InGa5AlP7 in R3m
functional: r²SCAN0+SOC
theoretical energy gap: 2.72 eV

BeZnPbSiAs4 in I-4, using the BeZnGeSiAs4 cell parameters
functional: MN15-L
remark: doubtful: so small a gap may close between the k-points
theoretical energy gap: 0.07 eV

CaBi2S3O in Cm
functional: TASK
theoretical energy gap: 2.17 eV

lithium peroxide (LiO) in P-6m2, shear strain of +4.5% between the [0001] and [11-20] directions
functional: r²SCAN0
theoretical energy gap: 5.30 eV
experiment: unstrained LiO (P63/mmc): optical gap = 3.0 eV (powder, 295 K, UV/Vis diffuse reflectance)

MnNiTe4 in P2/m
functional: LDA
theoretical energy gap: 0.00 eV

Na2SnTeO6 in R3
functional: HSE06
theoretical energy gap: 4.44 eV

Mo2WAl9 in Fmmm
functional: PBEsol
theoretical energy gap: 0.00 eV

TiSiC2 in P-4m2, +0.8% [100] uniaxial strain
functional: N12-SX
theoretical energy gap: 1.75 eV

TiCu2 in P6/mmm
functional: PBEsol+DMFT
theoretical energy gap: 0.00 eV

BaInGeH in P3m1
functional: PBEsol
theoretical energy gap: 0.41 eV

ordered Ga0.5Al0.5Sb in P21/m
functional: TPSSh
theoretical energy gap: 0.59 eV

Bi2TaNbO8 in P2
functional: PBEsol
theoretical energy gap: 2.39 eV

LuTiNO2 in I212121
functional: mBJ
remark: doubtful: the run may have ended in a false, metastable or unconverged electronic or spin state
theoretical energy gap: 2.22 eV

Co4Ni in Immm
functional: GAM
theoretical energy gap: 0.00 eV

Zr2AgAuZn2 in P-6m2
functional: HSE06
theoretical energy gap: 0.00 eV

SeOF2 in Pca21
functional: DD-RSH-CAM
theoretical energy gap: 8.16 eV

Sn3C in Imm2
functional: HSE06
theoretical energy gap: 0.00 eV

ordered Ta5Mo0.5W0.5 in C2/m, -1.5% isotropic strain within the (001) plane
functional: HSE06
theoretical energy gap: 0.00 eV

Zn3SSe2 in I-4m2, +0.8% isotropic strain within the (001) plane
functional: GW (G0W0 from r²SCAN)
theoretical energy gap: 2.82 eV

TiRuRhAl in F-43m
functional: MS2
theoretical energy gap: 0.27 eV

K2Cd2SnTe4 in C2/m
functional: PBE0
theoretical energy gap: 2.13 eV

D019 MoIr3
functional: HSEsol+SOC
theoretical energy gap: 0.00 eV

BaCu2 in Fd-3m, using the BaPd2 cell parameters
functional: HSE06
theoretical energy gap: 0.00 eV

Cd6Se2Te3S in C2
functional: r²SCAN
theoretical energy gap: 0.00 eV

Sr2CaPbTe4 in P2/m
functional: evGW@r²SCAN
theoretical energy gap: 3.15 eV

Cd4Zn3S6Se in R3m, -0.5% isotropic strain within the (0001) plane
functional: HSE06
theoretical energy gap: 1.70 eV

Ba2SrCd2 in P-3m1
functional: PBEsol
theoretical energy gap: 0.00 eV

ε-Ag3Sn, -1.5% [010] uniaxial strain
functional: HISS
theoretical energy gap: 0.00 eV
experiment: unstrained Ag3Sn (Pmmn): band gap = 0 eV (a metal, no gap)

OsAgO4 in I-4
functional: optB86b-vdW
theoretical energy gap: 0.00 eV

AuAlF6 in R-3
functional: HSE06
remark: doubtful: a missing or small moment may come from starting with too little spin, or none
theoretical energy gap: 0.00 eV

GeBiTe2Se in C2
functional: evGW0@r²SCAN
theoretical energy gap: 0.92 eV

Pt3Se4Te2 in P3m1, at 2 GPa
functional: MN15-L
theoretical energy gap: 0.00 eV